DFT results

Formula  Symmetry  Case  measured  Functional  Remark  Result
PdNi  R-3m  neutral Pd monovacancy, supercell of 32 atoms  -  PBE  -  density of states within about 0.4 eV of the Fermi energy 1.492 states/eV per atom; spin polarisation of the electronic states near the Fermi level -63.91 %; net spin magnetization integrated over the cell 16.85 Bohr magnetons; largest atomic spin magnetic moment 0.859 Bohr magnetons
Zn₆S₅Se  Cm  Sb substitutional on S (site 1 of 5), 1 in every 10 substituted  -  LDA  doubtful: it includes the strain energy of another functional's geometry  substitution energy 3.31 eV
α-zirconium  P6₃/mmc  (11-20) face, d_slab = 6.4 Å  -  r2SCAN  doubtful: the cell's symmetry or starting geometry may have kept it from a lower structure  average nearest-neighbor distance 2.994 Å; slab thickness d between the centres of the outermost atoms 4.586 Å; smallest interatomic separation 2.970 Å
RuCoAl₂  I4/mmm  Pt substitutional on Ru, 25% Pt doping  -  PBEsol  doubtful  density of states within about 0.4 eV of the Fermi energy 0.328 states/eV per atom
Sn₂Pb₃Si₃  P3m1  -  -  PBE  -  calculated Eg 0.00 eV
IrCoGeSi  P2₁  (100) face, d_slab = 4.6 Å  -  revPBE  -  electron affinity (EA) 4.60 eV
Si8C5Ge3  P-4  As substituting for C (site 4 of 4), 1 in 10  -  PBEsol  -  length of lattice vector a 4.919 Å; lattice parameter c 9.425 Å; average distance from the dopant site to its 4 nearest neighbors 2.388 Å; volume change per atom 3.977 %
Nb₂VCN₂  I4/mmm  neutral Nb-on-vanadium antisite, supercell size: 30 atoms, reference: pure elements  -  PET-OMat-S (machine-learned potential)  -  ΔEf -0.10 eV
TaMoS₄  Pm  2D form, thickness 1 layer  -  LDA  -  density of states within about 0.2 eV of the Fermi energy 0.486 states/eV per atom
SC16 gallium monoarsenide  -  (110) face, d_slab = 7.3 Å  bulk GaAs (zincblende, F-43m): band gap 1.42 eV (300 K, spectroscopic ellipsometry)  HSE06  doubtful: the cells may differ in a second way, such as a distortion that only some of them made, so their differences needn't come from the stated change  calculated minimum vertical band gap 1.226 eV
Sn₅Si₉  Cm  B substitutional on Si (site 4 of 9), 1 in every 27 substituted  -  LDA  -  density of states within about 0.4 eV of the Fermi energy 0.094 states/eV per atom
FeSi-type PtAl  -  (001) face, d_slab = 7.4 Å  -  r2SCAN  -  E_vac − EF 4.59 eV
Ti₂TaN₃  P-3m1  neutral Ta monovacancy, supercell of 48 atoms  -  PBEsol  -  density of states within about 0.4 eV of the Fermi energy 0.390 states/eV per atom
HfSSe  P6₃mc  -  -  vdW-DF-cx  doubtful  density of states within about 0.2 eV of the Fermi energy 0.122 states/eV per atom
W2Mo2S5Se3  Cm  sheet, 1 layer  -  HSE06@PBE  -  calculated minimum vertical band gap 2.300 eV
lonsdaleite (carbon)  P6₃/mmc  -  a = 2.518, c = 4.178 Å (polycrystal, XRD); C (hexagonal, P63/mmc): density 2.27 g/cm³ (293 K)  PBEsol  -  length of lattice vector a 2.502 Å; lattice parameter c 4.166 Å; crystallographic density Dx 3.532 g/cm3; average nearest-neighbor distance 1.537 Å; shortest distance between non-H atoms 1.537 Å